WTa (Cmmm), uniaxial strain ∥ [010]: -1.5% / EAM (force field) / strain energy Es: 3.412 meV atom⁻¹ / axial stress under uniaxial loading (tensile positive): -4.315 GPa
Ta2LuYO8 (C2) / DFT (PBEsol) / reciprocal of the direction-averaged inverse hole effective mass: 1.828 m₀
Sn6C5Ge (P3m1) / r2SCAN+rVV10 (remark: doubtful: it includes the strain energy of another functional's geometry) / enthalpy of formation: 0.71 eV/atom
SnPbSSe (R3m), +0.8% (0001) biaxial strain / LAK (remark: doubtful: it relaxed to a cell whose proportions differ from the given one's by over 8%) / strain energy Es: 0.704 meV atom⁻¹ / average in-plane stress (tensile positive): 0.466 GPa
GeSc2Te4 (I-4m2) / DFT (PBE) / atomic volume: 29.2 Å³/atom
Al4CuRh (P4/mmm) / SevenNet-l3i5 (machine-learned potential) / lowest q = 0 optical phonon frequency ν_opt (minus sign if imaginary): -59.07 1/cm
anti-Ruddlesden–Popper Ca4As2O (I4/mmm) / r2SCAN meta-GGA / atomic volume: 22.6 Å³/atom
Cd2SSe (R-3m) / vdW-DF / atomic volume: 23.3 Å³/atom
SrNi2As2 (I4/mmm), +2.4% biaxial strain in the (001) plane / DFT (PBE) / cell parameter a: 4.258 Å / cell length c: 10.21 Å / density: 6.363 g/cm^3 / average nearest-neighbour interatomic distance: 2.588 Å / shortest Ni nearest-neighbour distance: 2.403 Å / d_max from Ni to its first coordination shell: 2.403 Å [experimental value: unstrained SrNi2As2 (ThCr2Si2-type tetragonal, I4/mmm): a = 4.154, c = 10.29 Å (300 K)]
Ag3LiO2 (Pn-3m), in the Na3LiO2 lattice / r2SCAN meta-GGA / average nearest-neighbour interatomic distance: 2.307 Å / average Ag-site bond length (4 nearest neighbors): 2.307 Å
Al2PAs (P-4m2) / HSE06 hybrid DFT / computed smallest direct gap: 2.221 eV
InS (P6_3/mmc), in the InSe lattice / rev-vdW-DF2 / computed smallest direct gap: 0.242 eV [experimental value: unstrained InS (orthorhombic, Pnnm): smallest direct gap = 2.58 eV (single crystal, 10 K, optical absorption)]
NbBiLi2O6 (R-3) / DFT (PBE) / average electron effective mass: 0.75 m₀
Hf3Ta2Se8Te2 (P3m1), at 1 GPa / r2SCAN+D3(BJ) / atomic volume: 24.1 Å³/atom
MgO, uniaxial strain ∥ [111]: -3% / PBEsol+D3(BJ) / atomic volume: 9.1 Å³/atom [experimental value: unstrained MgO (Fm-3m): volume = 9.31 Å³/atom (296 K, diffraction)]
SnGe2Te3 (P1), P1-type order, 50% pairs of dissimilar atoms / DFT (PBE) / enthalpy of formation: -0.15 eV/atom